Calculated properties

## α-aluminum fluoride
GGA-PBEsol results
maximum zone-centre vibrational frequency of the computational cell: 694.2 cm^-1

## ZnLaCoAl2 (P4/mmm)
PBEsol+SOC results
DOS near E_F (about ±0.2 eV): 0.334 states/eV per atom

## WMo3Se7Te (P3m1, No. 156), at p = 4.5 GPa
HSE06+D3(BJ) results
volume per atom: 18.3 Å3/atom

## KGaGeSe4 (I-4, No. 82)
PBEsol+D3(BJ) results
ΔH_f: -0.63 eV per atom

## Pb3SSeTe (P3m1)
PET-OMat-S (machine-learned potential) results
lowest zone-center optical phonon frequency (negative if imaginary): 16.97 cm^-1

## Mg2AgAlSe4 (I-42m, No. 121)
HISS results
single-crystal elastic constant C13: 47.02 GPa
single-crystal elastic constant C33: 66.08 GPa
single-crystal elastic constant C44: 26.62 GPa
Poisson's ratio (Voigt–Reuss–Hill average): 0.344
longitudinal wave velocity of the polycrystalline aggregate: 4.420 km/s
transverse sound velocity v_t of the polycrystalline aggregate: 2.155 km/s

## La2Sc2Ge2N (I4/mmm, No. 139)
r2SCAN meta-GGA results
ρ_ab (phonon-limited, 300 K): 159.6 μΩ-cm
e-ph resistivity at room temperature (I ∥ c): 202.9 μΩ-cm
electron-phonon interaction constant lambda: 0.582
mean free path l_e of conduction electrons at room temperature: 1.593 nm

## 4H-tin disulfide (P63mc, No. 186), at p = 1.5 GPa
r2SCAN0 results
computed band gap E_g: 2.87 eV
measured: SnS2 (4-layer polytype, P63mc) at ambient pressure: band gap 2.22 eV (optical absorption)

## Cd3HgSb4P4 (R3m, No. 160)
SOGGA results
volume per atom: 22.1 Å3/atom

## Zr2Pt3Al (R-3m, No. 166)
GGA-PBEsol results
remark: without LO-TO splitting
ω_max(Γ): 386 cm^-1

## Ti2TaMo3 (Cmm2, No. 35)
r2SCAN meta-GGA results
DOS near E_F (about ±0.2 eV): 1.167 states/eV per atom
intraband plasma frequency ω_p (isotropic average): 5.705 eV
directionally averaged resistivity–mean free path product: 7.041 10⁻¹⁶ Ω m²

## 2H-niobium disulfide (P63/mmc, No. 194), +1.2% isotropic strain within the (0001) plane
HSE06+D3(BJ) results
remark: without LO-TO splitting
ω_max(Γ): 428 cm^-1
measured: unstrained NbS2 (3-layer polytype, R3m): highest zone-centre phonon 450 cm⁻¹ (Raman spectroscopy)

## Zr2SSeTe2 (P3m1)
vdW-DF3-opt2 results
bulk modulus: 30 GPa

## CaNi2Cd (R-3m, No. 166), in the BaNi2Cd lattice
r2SCAN+rVV10 results
DOS near E_F (about ±0.2 eV): 0.667 states/eV per atom
mean carrier speed at the Fermi energy: 4.320 10⁵ m/s

## FeRuRhGe (F-43m, No. 216)
r2SCAN meta-GGA results
remark: without LO-TO splitting
ω_max(Γ): 233 cm^-1

## FrMnCl3 (P63/mmc, No. 194)
MGGAC results
remark: not the ground state; doubtful
hole eff. mass (directional harmonic avg.): 2.351 m0